DFT results

monoclinic Cu2Na2O6Te in C2/m by HSE06 hybrid DFT -> computed smallest direct gap 3.841 eV, largest spin moment on one atom 0.735 μB
TiNiSi in F-43m, +1.6% uniaxial strain along [111] by DFT (PBE) -> lattice constant a 5.591 Å, density 5.118 g/cm³, mean distance to the nearest neighbour 2.413 Å, shortest distance from Si to its first shell of neighbours 2.412 Å, longest distance from Si to its first shell of neighbours 2.448 Å, mean transverse strain -0.362 %
K2SeBr6 in Fm-3m, -0.5% uniaxial strain along [110] by DFT-LDA (remark: doubtful) -> hole mass (harmonic mean over directions) 0.873 m_e
orthorhombic GeSe2Sn in Cmc2_1, +2.4% isotropic strain within the (100) plane by rev-vdW-DF2 -> longest distance from Se to its first shell of neighbours 3.492 Å
ilmenite-type O3SiZn in R-3 by WC -> computed smallest direct gap 3.754 eV
hexagonal GePdW in P-62m by rSCAN -> energy of formation 0.15 eV/atom
orthorhombic NiSn4 in Ccce by SCAN (remark: doubtful) -> density of states within about 0.2 eV of the Fermi level 0.366 states/eV per atom
rhombohedral GeHfO6Zn2 in R3 by DFT (PBEsol) -> mean electron mass 0.30 m_e
cubic AlLi in Fd-3m, keeping the LiIn lattice by DFT (PBEsol) -> lowest optical phonon at the zone centre (negative if imaginary) 190.4 cm⁻¹
cubic Er in Fm-3m by DFT (PBEsol) (remark: not the ground state) -> bulk modulus 24 GPa; vs expt.: Er (P63/mmc): bulk modulus 44.9 GPa (piston-cylinder compression)
orthorhombic Al2CoPt2Ti in Amm2 by DFT (PBEsol) (remark: doubtful: it includes the strain energy of another functional's geometry) -> energy of formation -0.75 eV/atom
monoclinic Cu2O2Pb in C2/c, -1.5% isotropic strain within the (010) plane by DFT-LDA -> mean electron mass 0.38 m_e
cubic LuNbO6Pb2 by DFT (PBEsol) (remark: without LO-TO splitting) -> top optical phonon 836 cm-1
NaHZnP2O7 in P-1, -1.5% uniaxial strain along [100] by DFT (PBE) -> mean electron mass 0.48 m_e
MoO2Br2, sheet, -0.5% biaxial strain in its plane by HSE06@PBE -> computed smallest direct gap 2.631 eV
cubic AuLuSn in F-43m by r2SCAN meta-GGA -> volume 24.0 Å³/atom; vs expt.: volume 23.58 Å³/atom (diffraction)
rock-salt NZr, external pressure of 2 GPa by DFT (PBE) -> density of states within about 0.2 eV of the Fermi level 0.325 states/eV per atom, mean Fermi velocity 10.36 10⁵ m/s
cubic HgMg3Te4 in P-43m, external pressure of 2 GPa by DFT (PBEsol) (remark: doubtful) -> volume 32.1 Å³/atom
cubic Mo3Si in Fm-3m, keeping the Fe3Si lattice by r2SCAN meta-GGA -> lowest optical phonon at the zone centre (negative if imaginary) 332.7 cm⁻¹
orthorhombic Al4AsP3 in Amm2, -3.6% isotropic strain within the (001) plane by DFT-LDA -> energy relative to the unstrained cell 22.76 meV/atom, mean in-plane stress, positive in tension -5.033 GPa
tetragonal Co6NbTa in P4/mmm by PET-OMat-S (machine-learned potential) -> bulk modulus 212 GPa
cubic O2Si in P2_13, [110] axis strained uniaxially by -1.2% by non-SCC DFTB (tight binding) (remark: doubtful) -> volume 13.7 Å³/atom; vs expt.: unstrained O2Si (P213): volume 15.29 Å³/atom (diffraction)
orthorhombic Ga in Cmce by r²SCAN+D3(BJ) -> density of states within about 0.2 eV of the Fermi level 0.178 states/eV per atom
orthorhombic AlNbO4 in Imm2, +3% isotropic strain within the (001) plane by DFT (PBE) -> energy relative to the unstrained cell 10.14 meV/atom, mean in-plane stress, positive in tension 3.228 GPa